Computed values

formula; space group; case; theory; result; expt.
LaOS; No. 64; -; B3PW91; computed minimum direct energy gap 3.608 eV; -
SrHg2InBi; C2/m; +2% biaxial strain in the (010) plane; HSEsol; computed electronic band gap 0.00 eV; -
double perovskite strontium aluminum niobate; -; -; HSE06 hybrid DFT; computed electronic band gap 4.61 eV; -
Cl₂HY; No. 194; -; rVV10; computed minimum direct energy gap 4.015 eV; -
TaVW2; Fm-3m; -; PBEsol+DMFT; "largest screened d-shell local moment in the paramagnetic phase 0.089 μB; largest instantaneous d-electron local moment 1.802 μB; m*/m_band 1.064"; -
CoMn₅; No. 189; sheared by +3% between the [0001] and [112̄0] axes; MEAM (force field); "strain energy per atom 1.075 meV atom⁻¹; τ 0.949 GPa"; -
Ba₂SiO₄ (dibarium silicate); No. 11; (100) biaxial strain, ε = -1.2%; r2SCAN50; computed minimum direct energy gap 9.250 eV; -
ordered Pb₃CdTe₀.₅S₀.₅Se₃; No. 107; -; HSE06 hybrid DFT; computed electronic band gap 0.35 eV; -
Ca2Y3TiO8; Cm; on the lattice of Ca2Y3LuO8; DFT (PBEsol); near-Fermi-level density of states (DOS, window half-width ≈ 0.4 eV) 0.197 states/eV per atom; -
N₇Ti₅VZr; No. 160; -; DFT (PBEsol); near-Fermi-level density of states (DOS, window half-width ≈ 0.4 eV) 0.453 states/eV per atom; -
Na₂Se₄SiSr; No. 121; -; DFT (PBEsol); computed electronic band gap 2.16 eV; -
ordered Cd₀.₂Hg₀.₂Zn₀.₆Se; No. 44; (001) biaxial strain, ε = +1%; MACE-MPA-0+D3(BJ) (machine-learned potential); "strain energy per atom 0.742 meV atom⁻¹; half-trace of the in-plane stress tensor (compression negative) 0.463 GPa"; -
Pb3CdSSe3; Imm2; +2% uniaxial strain along [100]; mTASK; hole effective mass mh* harmonically averaged over directions 0.269 mₑ; -
CdSe (cadmium(II) selenide); No. 217; -; DFT (PBEsol); volume per atom 35.8 Å3/atom; CdSe (P63mc): volume 28.05 Å³/atom (diffraction)
CdLi₂S₂Se₂Si; No. 7; -; HSE06 hybrid DFT; "strong optical absorption onset E_onset at 10 μm⁻¹ 4.130 eV; 589 nm reflectivity 15.45 %; n(589 nm) 2.295; k (589 nm) 0.000; n(193 nm) 2.390; k (193 nm) 1.292"; -
SiS₂ (silicon(IV) sulfide); No. 12; -; SOGGA; "Hill shear modulus 53.16 GPa; isotropic Young's modulus in the Voigt–Reuss–Hill (VRH) scheme 129.3 GPa; ν_VRH 0.216; aggregate compressional wave velocity VP 6.899 km/s; shear sound speed (polycrystalline) 4.153 km/s"; -
α-titanium sesquioxide; -; +3% [11̄00] uniaxial strain; DFT (PBEsol); computed electronic band gap 0.00 eV; unstrained Ti2O3 (corundum, R-3c): band gap 0.1 eV (earlier experiment)
CO2; P42/mnm; -; SCAN+rVV10; average electron effective mass 0.71 mₑ; -
Cl₄FrK₂Rb; No. 10; -; HSE06+BSE; median optical transition energy E_med 8.862 eV; -
Cu (copper); No. 225; -; GFN1-xTB (tight binding); bulk modulus B 72 GPa; bulk modulus 140 GPa (cold-drawn)
ordered InAs₀.₅P₀.₅; No. 123; -; rVV10; volume per atom 23.0 Å3/atom; -
Fe₂Ru₂V₃; No. 12; FM configuration; r2SCAN meta-GGA; net magnetization 0.41 Bohr magnetons per atom; -
BaSi2; P4332; +1.2% biaxial strain in the (001) plane; SG4; volume per atom 24.7 Å3/atom; unstrained BaSi2 (P-3m1): volume 25.20 Å³/atom (diffraction)
Fe₃Ir; No. 123; (001) biaxial strain, ε = +2.4%; PBEsol+DMFT; computed electronic band gap 0.00 eV; -